Computed values

We ran r2SCAN on rhombohedral CrMo3Ru2 (R-3m) and found that its calculated density is 10.27 g/cm^3, its average nearest-neighbour interatomic distance is 2.599 angstrom, its cell parameter a is 5.044 angstrom, its cell length c is 11.94 angstrom, its mean bond length at the Cr site for 6-fold coordination is 2.465 angstrom and its mean bond length at the Mo site for 6-fold coordination is 2.503 angstrom.
Experimentally, BaO (NaCl type, Fm-3m) has a smallest direct gap of 3.98 eV (single crystal, 2 K, direct gap at X point). When cubic BaO (F-43m) is calculated with DD-r2SCANH, the calculated direct gap Eg,dir is 5.991 eV.
In experiments on SnO2 (P42/mnm), the volume is 11.91 Å³/atom (diffraction). We ran rVV10 on trigonal SnO2 (P-3m1) and found that its atomic volume is 13.7 Å3/atom.
We ran PBEsol on AgGaSi5 (P4/mmm) and found that its lowest q = 0 optical phonon frequency ν_opt (minus sign if imaginary) is -157.0 1/cm.